1. Sc7GaN8 (space group I4/mmm), on the lattice of Sc7InN8: HSE06 calculated E_gap 1.22 eV
2. B2 RhGa (space group Pm-3m): HISS calculated E_gap 0.00 eV
3. LaRu2B2 (space group I4/mmm): HSE06 calculated E_gap 0.00 eV
4. SbSc2Sn (space group R-3m), on the lattice of Sc2SnAs: HISS calculated E_gap 0.00 eV
5. AlCa3In2 (space group P4/mmm): PBEsol calculated E_gap 0.00 eV
6. KP2Rh2 (space group I4/mmm): HSE06 calculated E_gap 0.00 eV
7. GaIn2N3 (space group I-4m2): LDA (remark: doubtful: the gap is so narrow that the bands may be crossed or inverted) calculated E_gap 0.09 eV
8. InGa4N5 (space group Imm2): LC-ωPBE calculated E_gap 7.39 eV; vs experiment: InGa4N5 (alloy, P63mc): band gap = 2.58 eV (film, 51 nm, band-edge photoluminescence peak)
9. Mo5Ta (space group P2/m), -2% uniaxial strain along [100]: WC calculated E_gap 0.00 eV
10. Al2CaF2O8Si2Sr (space group C2), -0.75% biaxial strain in the (010) plane: GW (G₀W₀@r2SCAN) calculated E_gap 8.27 eV
11. anatase-type O2Sn: r2SCAN0 calculated E_gap 4.51 eV; vs experiment: O2Sn (phase not stated): band gap = 3.6 eV (bulk, approximate)
12. CuY3 (space group P4/mmm): HSE06 calculated E_gap 0.00 eV
13. CaGa4 (space group I4/mmm), on the lattice of BaGa4: HSE06 calculated E_gap 0.00 eV
14. Ag2AlAu2 (space group C2/m): HISS calculated E_gap 0.00 eV
15. C2SiTi (space group P-4m2): N12-SX calculated E_gap 1.75 eV
16. AsCdSbSn (space group I212121): PBEsol+D3(BJ) calculated E_gap 0.00 eV